First-principles data

Ir₃Ru (Pm3̄m, cubic) was studied in HSE12s, where its V/N equals 13.7 Å³/atom.
HfNb₃C₄ (Cmmm, orthorhombic) was studied in r2SCAN-L, where its V/N equals 11.6 Å³/atom.
Cs₂V₂Br₅Cl (Amm2, orthorhombic) was studied in HSE06 hybrid DFT (remark: not the ground state), where its V/N equals 33.2 Å³/atom.
NiAu₃ (P4/mmm, tetragonal) (ε_biax = -1.5% in the (001) plane) was studied in DFT (PBEsol), where its V/N equals 15.3 Å³/atom.
Sc₆InAlN₈ (R3m, rhombohedral) was studied in DFT (PBEsol), where its V/N equals 11.0 Å³/atom.
Within r2SCAN+D3(BJ), ScPt₂Zn₃ (P6/mmm, hexagonal) (ε_biax = +1% in the (0001) plane) is found to have a V/N of 16.0 Å³/atom.
Within DFT-LDA, Mg₂SiO₄ (I4̄2d, tetragonal) (at 3 gigapascals) is found to have a V/N of 10.3 Å³/atom. As measured, Mg2SiO4 (Pnma) at ambient pressure has a volume of 10.37 Å³/atom (295 K, diffraction).
C₂INO (P1̄, triclinic) was studied in DFT-LDA, where its V/N equals 18.8 Å³/atom.
TlBiTe₂ (R3m, rhombohedral) was studied in r2SCAN+rVV10, where its V/N equals 35.3 Å³/atom.
Within r2SCAN meta-GGA, Rh₂PtInB (P4/mmm, tetragonal) is found to have a V/N of 14.2 Å³/atom.
Cd₄Hg₂STe₅ (P3m1, trigonal) was studied in HSE06 hybrid DFT, where its V/N equals 33.7 Å³/atom.
Mg₂CdZnS₄ (I4̄2m, tetragonal) was studied in r2SCAN meta-GGA, where its V/N equals 22.5 Å³/atom.